When Sr3(PO4)2 (R-3m) is measured, the formation enthalpy is -4129 kJ/mol (298 K).
Task: estimate the revPBE result for α-strontium orthophosphate.
Answer: E_f -2.71 eV atom⁻¹

Q: What does AM05 give for CaTi2O4-type magnesium chromite (remark: in its own antiferromagnetic order)?
A: The magnetic moment per atom is 0.00 μB/atom.

Experimentally, GaAs (F-43m) has a band gap of 1.43 eV (zincblende).
Task: estimate the r2SCANh result for GaAs (gallium(III) arsenide) (structure relaxed at the r²SCAN level).
Answer: theoretical band gap 1.44 eV

When LaOs4Sb12 (Im-3) is measured, the Debye temperature is 270 K (single crystal, calorimetric, relaxation calorimetry).
Q: What does HSE06+D3 give for skutterudite LaOs4Sb12 (remark: perhaps far from converged in the k-mesh)?
A: The Debye temperature (ΘD) is 306 K.

Experiment gives CsSCN (Pnma) a = 7.978, b = 6.332, c = 8.332 Å (diffraction, on the paper's own axes).
Q: What does rev-vdW-DF2 give for CsSCN (cesium thiocyanate) in Pnma?
A: The lattice constant a is 7.956 Å, the unit-cell edge length b is 6.219 Å and the unit-cell parameter c is 8.331 Å.

Experiment gives Li2SO4·H2O (P21) a refractive index of 1.4615 (monoclinic, at 589 nm, least principal value) and a size of the birefringence of 0.025 (single crystal, at 532 nm).
Q: What does r2SCAN with independent particles and HSE06's gap, at long wavelengths give for Li2SO4·H2O in P21 (structure relaxed at the r²SCAN level)?
A: The refractive index is 1.50 and the birefringence magnitude is 0.0185.

Q: What does DFT (PBEsol) give for pyrope (Al2Mg3O12Si3) (remark: the highest polar mode's)?
A: The zone-centre transverse optical phonon frequency is 951 cm-1.

When SiS2 (Ibam) is measured, a = 5.564 Å (structure determination, on the paper's own axes).
Task: estimate the r2SCANh result for orthorhombic silicon disulfide in Ibam.
Answer: lattice constant a 5.810 Å, unit-cell edge length b 9.907 Å and unit-cell parameter c 5.539 Å

Experimentally, MgH2 (P42/mnm) has a formation enthalpy of -74 kJ/mol, or -0.256 eV/atom (298 K).
Task: estimate the DFT (PBE) result for rutile-type magnesium hydride.
Answer: E_f -0.18 eV atom⁻¹

Task: estimate the rVV10 result for Re4Si7 in Cm.
Answer: lattice constant a 23.425 Å, unit-cell edge length b 3.180 Å, unit-cell parameter c 8.391 Å and β 92.79 °

As measured, LuPO4 (I41/amd) has a shear modulus of 73.3 GPa (Hill average of elastic constants measured by Brillouin scattering), a Young's modulus of 192.1 GPa (Hill average of elastic constants measured by Brillouin scattering), a Poisson's ratio of 0.31 (Hill average of elastic constants measured by Brillouin scattering), a C11 of 320 GPa (Brillouin scattering), a C12 of 36 GPa (Brillouin scattering) and a C13 of 115 GPa (Brillouin scattering).
Q: What does revPBE+D3 give for zircon-type lutetium orthophosphate?
A: The shear modulus (isotropic average) is 69.2 GPa, the polycrystalline Young's modulus E is 180 GPa, the aggregate Poisson's ratio is 0.301, the elastic stiffness c11 is 287 GPa, the elastic stiffness c12 is 28.3 GPa and the elastic stiffness c13 is 99.5 GPa.

Q: What does vdW-DF3-opt2 give for Th3P4-type La3S4?
A: The elastic stiffness c33 is 133 GPa, the elastic stiffness c44 is 34.7 GPa and the elastic stiffness c66 is 34.7 GPa.